When PZT 50/50 (I4mm, tetragonal) is calculated with GGA-PBEsol, the calculated E$_{g}$ is 2.17 eV. When a 2D sheet of Hf$_{3}$TiS$_{8}$ (hafnium titanium sulfide) (P2/m, monoclinic) (number of layers: 1) is calculated with r2SCAN+D3(BJ), the IP is 6.55 eV. We ran MACE-MPA-0 (machine-learned potential) on the (11$\bar{2}$0) facet of delta-tungsten mononitride (thickness t = 8.6 Å) and found that its specific surface energy is 2.22 J/m^2. When Pb$_{4}$SnSe$_{4}$Te (R3m, rhombohedral) is calculated with GGA-PBEsol, the cell parameter a is 4.341 Å and the lattice parameter c is 53.17 Å. When a slab cut parallel to the (110) plane of aluminum antimonide (roughly 9 Å in thickness, outermost Sb sites occupied by P) is calculated with RPBE, the IP is 4.92 eV. We ran r²SCAN on the (1 0 0) facet of Ga$_{2}$Al$_{3}$Sb$_{5}$ (gallium aluminum antimonide) (Imm2, orthorhombic) (thickness t = 6.5 Å) and found that its EA is 4.74 eV. We ran GGA-PBE on a cadmium substitutional on lithium in lithium niobate (C2/m, monoclinic) (1 in every 6 substituted) and found that its calculated widest gap in the density of states around E$_{F}$ is 3.354 eV and its calculated energy of the lowest unoccupied state relative to the highest occupied state is 0.000 eV. As measured, undoped LiNbO3 (R3c) has an optical gap of 3.79 eV. When the (0 0 1) facet of MnP-type iridium monosilicide (thickness t = 9.4 Å) is calculated with GGA-PBE, the work function Φ is 4.74 eV. In experiments on IrSi (Pnma), the work function is 5.08 eV (photoemission in UHV). We ran PET-MAD-S 1.6 (machine-learned potential) on TiNb2MoN4 (P-3m1) and found that its E$_{f}$ is -1.24 eV per atom. We ran PET-OMAD-S (machine-learned potential) on the (11-20) surface of gray As (R-3m) (13.3 Å film) and found that its specific surface energy is 0.65 J/m^2. When the (001) surface of Ni2GeSi (P21/m) (17.0 Å film) is calculated with GGA-PBEsol, the work function Φ is 4.50 eV. We ran HSEsol on the (11$\bar{2}$0) facet of SnSi$_{5}$ (tin silicide) (P3m1, trigonal) (H-terminated 5.9 Å slab) and found that its IP is 5.28 eV.